Calculated properties

formula & space group & system & experiment & theory & theoretical band-gap energy [eV] \\
\hline
orthorhombic nickel germanide & - & +2% (001) biaxial strain & - & vdW-DF-C09 & 0.00 \\
NbMoRu$_{6}$ & P4/mmm & ε$_{biax}$ = +3% in the (001) plane, all other strains zero & - & rev-vdW-DF2 & 0.00 \\
AgCuO & P4$_{3}$22 & - & - & r2SCAN meta-GGA & 0.52 \\
VMoSe$_{2}$Te$_{2}$ & P3m1 & - & - & rev-vdW-DF2 & 0.00 \\
Ga$_{2}$InN$_{3}$ & R3 & +1.6% [0001] uniaxial strain & - & HSE06@PBE & 1.81 \\
InAsAl$_{2}$P$_{4}$ & P3m1 & - & - & r2SCAN+D3(BJ) & 0.00 \\
Pb$_{2}$SSe & - & isolated sheet, strained +0.75% along both in-plane axes & - & GLLB-SC & 2.43 \\
GeSnO$_{2}$ & P4/nmm & - & - & HSE06 hybrid DFT & 0.93 \\
NaBiHf$_{2}$O$_{6}$ & I$\bar{4}$2m & - & - & HSE06@PBE & 3.67 \\
LaPd$_{2}$As$_{2}$ & P4/mmm & - & LaPd2As2 (collapsed 122 structure): band gap = 0 eV (a metal, no gap) & r2SCAN meta-GGA & 0.00 \\
LaYAl$_{2}$O$_{6}$ & R32 & -2.4% (0001) biaxial strain & - & HSE06@PBE & 6.43 \\
CsNbO3 & Amm2 & - & - & HSE06 hybrid DFT & 5.12 \\
KScSn$_{2}$O$_{6}$ & Pmm2 & -0.75% (010) biaxial strain & - & GGA-PBE & 1.51 \\
TaNbO5 & I4mm & - & - & r2SCAN meta-GGA & 1.74 \\
Ba$_{2}$SrSn$_{3}$O$_{9}$ & P4/mmm & ε$_{biax}$ = +3% in the (001) plane, all other strains zero & - & GLLB-SC & 2.28 \\
TiSnS$_{2}$Se$_{2}$ & P2/m & -3% (100) biaxial strain & - & DFT-LDA & 0.00 \\
LiBaB$_{3}$S$_{6}$ & Cc & ε$_{biax}$ = +3% in the (001) plane, all other strains zero & - & GGA-PBE & 2.87 \\
zinc-blende indium(III) nitride & - & -1.5% [110] uniaxial strain & unstrained InN (zincblende, F-43m): band gap = 0.61 eV (direct) & GGA-PBEsol & 0.00 \\
HgZn$_{3}$S$_{2}$Se$_{2}$ & Amm2 & ε$_{biax}$ = +2% in the (010) plane, all other strains zero & - & GGA-PBEsol & 0.53 \\
hcp copper & - & ε$_{biax}$ = +2.25% in the (10$\bar{1}$0) plane, all other strains zero & unstrained Cu (Fm-3m): band gap = 0 eV (a metal, no gap) & LAK & 0.00 \\
SnSi$_{3}$Ge$_{4}$ & Pmm2 & - & - & r2SCAN meta-GGA & 0.48 \\
HfMoN2 & P3m1 & on the lattice of TiMoN2 & - & LAK & 0.00 \\
Hf$_{2}$ZrO$_{6}$ & Immm & - & - & HSE06@PBE & 5.49 \\
tetragonal BaNi$_{2}$As$_{2}$ & I4/mmm & uniaxially strained by +3% along [001], zero transverse strain & unstrained BaNi2As2 (I4/mmm): band gap = 0 eV (metallic, no gap) & GGA-PBEsol & 0.00 \\